| formula | symmetry | case | method | remark | result | experiment |
|---|---|---|---|---|---|---|
| Mg2BrCl3 | Cm | - | PBE+D3(BJ) | - | electron band mass 0.35 m0 | - |
| Mg2ZnO3 | No. 11 | neutral vacant Zn site (VZn), 24-atom cell | r2SCAN meta-GGA | - | total spin magnetic moment of the cell 2 μB; maximum site-projected spin moment 0.219 μB | - |
| In7P2As5 | R3m | - | PBEsol0 | - | calculated largest spacing between adjacent energy levels near the Fermi level 1.012 eV; calculated occupied-unoccupied gap 1.012 eV | - |
| Pd2Si | P-62m | Ga substituting for Si (site 2 of 2), 16.7% Ga | r2SCAN meta-GGA | - | electronic density of states near the Fermi level (within about 0.4 eV) 0.280 states/eV per atom | - |
| Na2SrCdSb2 | No. 26 | neutral vacant Sb site (VSb) (next to 2 Cd, 6 Na and 1 Sr), 24-atom cell | AM05 | - | calculated occupied-unoccupied gap 0.000 eV | - |
| (001)-oriented B1 tantalum carbide surface | - | 11.1 Å film | MS2 | - | work function 3.6 eV | work function = 4.3 eV ((001) face, experiment quoted from Aizawa) |
| InSb (indium antimonide) | - | (110) film, about 12 Å thick, with N for the outermost Sb | DFT (PBEsol) | doubtful | electronic density of states near the Fermi level (within about 0.2 eV) 0.417 states/eV per atom | - |
| graphite (carbon) | No. 194 | sheet, 2 layers | DFT-LDA | - | cleavage energy 0.2 J m-2 | - |
| Sb2STe2 | No. 11 | - | DFT (PBE) | - | directional harmonic mean hole mass ⟨1/mh*⟩⁻¹ 0.200 m0; Voigt–Reuss–Hill shear modulus 7.60 GPa; E_VRH 18.72 GPa; highest Γ-point phonon frequency of the simulation cell 252.2 cm^-1; Hill-averaged Poisson ratio 0.231; longitudinal acoustic velocity (polycrystalline average) 2.018 km s⁻¹ | - |
| ordered Ta0.5Nb0.5N | No. 25 | C dopant on a N site (CN) (next to 2 Nb and 4 Ta), 1 in 16 | DFT-LDA | - | substitution energy E_sub 2.3 eV | - |
| 4H-tin disulfide | No. 186 | - | LDA (VWN) | - | calculated VBM–CBM gap 0.9 eV | band gap = 2.22 eV (4-layer polytype, optical absorption) |
| ZrFe6Si6 | No. 191 | - | DFT (PBEsol) | not the ground state | volume per atom 12 Å^3/atom | - |